Computed values

* monoclinic FeCaOTe in No. 11: r2SCAN heat of formation -1.6 eV per atom
* ZrO2 in P42/nmc, at 15 GPa: r2SCAN (remark: without LO-TO splitting) maximum zone-center phonon frequency (no LO-TO splitting) 712 cm⁻¹ [measured: ZrO2 (tetragonal, P42/nmc) at ambient pressure: highest zone-centre phonon = 648 cm⁻¹ (powder, Raman spectroscopy)]
* tetragonal InMoHf₂ in No. 123: WC volume per atom 20 Å3/atom
* rhombohedral Cd₄MgSSe₄ in No. 160: vdW-DF2 hole effective mass mh* harmonically averaged over directions 0.167 m_e
* trigonal WSn₂S₅Se in No. 156: rVV10 c33 40.14 GPa, c44 10.68 GPa, Poisson's ratio from the Hill-averaged bulk and shear moduli 0.260
* orthorhombic BiBa₂Sb₂ in No. 71: PBEsol min. optical phonon freq. at Γ (imag. as negative) 47.51 cm⁻¹
* triclinic Ga₃Tl₃SeS₂Te₃ in No. 1: HSE06+D3(BJ) hole effective mass mh* harmonically averaged over directions 0.204 m_e
* orthorhombic TaTlCsSI₅ in No. 44: r²SCAN+rVV10+SOC volume per atom 38 Å3/atom
* cubic NiMn₃ in No. 221: PBEsol (remark: doubtful) N(E) within ~0.2 eV of EF 1.342 states/eV per atom, ⟨vF⟩ 2.716 10⁵ m/s, GH 161.1 GPa, Hill-averaged Young's modulus 409.5 GPa, c11 433.2 GPa, c12 231.0 GPa
* VPd3 in Pm-3m, +0.75% uniaxial strain along [111]: WC (remark: not the ground state) calculated band gap Eg 0.0 eV
* rhombohedral ordered Ga₀.₄Al₀.₆N in No. 160: PBEsol me* 0.24 m_e
* Ir3Ge in I4/mcm: r2SCAN calculated density 18.80 g/cc, average nearest-neighbor distance ⟨dNN⟩ 2.523 Å, unit-cell edge length a 5.291 Å, unit cell dimension c 8.195 Å, ⟨d⟩ from the Ge site to its 8 NNs 2.564 Å
* trigonal ordered Ge₀.₇₅Sn₀.₂₅ in No. 156: r2SCAN volume per atom 26 Å3/atom
* hexagonal YSH in No. 194, on the lattice of YSeH: PBEsol calculated Eg^dir 2.070 eV
* rhombohedral MgCN₂ in No. 166, -2% uniaxial strain along [11-20]: DD-r²SCANH calculated band gap Eg 6.3 eV
* Zr2PdNi3In2 in P-4m2: PBEsol bulk modulus B0 157 GPa
* triclinic ordered BeBr₁.₅Cl₀.₅ in No. 1: HSE06+D3 highest zone-center phonon frequency of the computed cell 640.8 cm⁻¹
* trigonal CdGeTeO₆ in No. 149: SevenNet-l3i5+D3(BJ) (machine-learned potential) min. optical phonon freq. at Γ (imag. as negative) 116.3 cm⁻¹
* triclinic HgZnCd₄Se₆ in No. 1: MS2 (remark: doubtful: it includes the strain energy of another functional's geometry) mixing enthalpy with respect to Cc Cd₂HgSe₃ and Cc Cd₂ZnSe₃ 3.215 meV/atom
* trigonal ordered Sn₀.₀₆₂₅Ge₀.₇₅Si₀.₁₈₇₅ in No. 156: GFN1-xTB (tight binding) volume per atom 24 Å3/atom
* rock-salt HgO in Fm-3m: r2SCAN N(E) within ~0.4 eV of EF 0.358 states/eV per atom, highest zone-center phonon frequency of the computed cell 318.7 cm⁻¹
* monoclinic NbTaSc₂O₈ in No. 3: HSE06 volume per atom 12 Å3/atom
* trigonal NiRbPF₆ in No. 143: PBEsol net magnetization 0.2 μ_B/atom
* RhIn2 in P4/mmm: AM05 heat of formation -0.3 eV per atom